Calculated properties

When ordered ZnGe₀.₅Si₀.₅N₂ (Pc, monoclinic) (+1% (100) biaxial strain, out-of-plane dimension fixed) is calculated with DFT-PBEsol, the calculated band gap Eg is 2.32 eV.
We ran DFT-PBE on Mn₃ZnN (Pm-3m, cubic) (-3% (001) biaxial strain, out-of-plane dimension fixed) and found that its net magnetic moment μ is 0.70 μ_B/atom.
When Ti₃NbN₄ (P4/mmm, tetragonal) (+2.4% uniaxial deformation along [110]) is calculated with DFT-PBE, the density of states within about 0.2 eV of the Fermi energy is 0.445 states/eV per atom and the uniaxial stress (tension positive) is 11.75 GPa.
We ran DFT-PBEsol on WNbCrN₃ (Imm2, orthorhombic) and found that its atomic volume is 9.7 A^3/atom.
We ran DFT-PBEsol on MgBiVO₅ (P2₁/c, monoclinic) (+2.4% (001) biaxial strain) (remark: doubtful) and found that its direction-averaged hole mass mh (harmonic mean) is 2.107 m_e.
We ran revPBE on SiC₃O₈ (P3m1, trigonal) and found that its CBM effective mass is 0.79 m_e.
When InAgF₂Cl₂ (P4mm, tetragonal) (external pressure of 2 GPa) is calculated with PBE+D3(BJ), the density of states within about 0.2 eV of the Fermi energy is 0.199 states/eV per atom.
We ran DFT-PBE on BaZrS₃ (P6₃/mmc, hexagonal) (remark: doubtful: it includes the strain energy of another functional's geometry) and found that its formation energy from the elements is -1.82 eV per atom.
We ran PW91 on NbVN2 (P4/mmm) and found that its calculated band gap Eg is 0.00 eV.
Experimentally, unstrained BeO (wurtzite, P63mc) has a band gap of 10.6 eV. When wurtzite BeO (P63mc) (+1% uniaxial strain along [11-20]) is calculated with GW (G₀W₀@PBE), the calculated band gap Eg is 10.29 eV.
In the lab, Ga2Se3 (Cc) shows a band gap of 1.98 eV (β, 300 K, indirect, optical absorption). When beta-Ga₂Se₃ is calculated with DFT-PBE, the calculated band gap Eg is 1.02 eV.
Experiment gives Lu2O3 (Ia-3) a highest zone-centre phonon of 612 cm⁻¹ (Raman). When A-type Lu₂O₃ is calculated with PET-OMat-S (machine-learned potential) (remark: without LO-TO splitting), the highest Γ-point phonon frequency is 526 cm-1.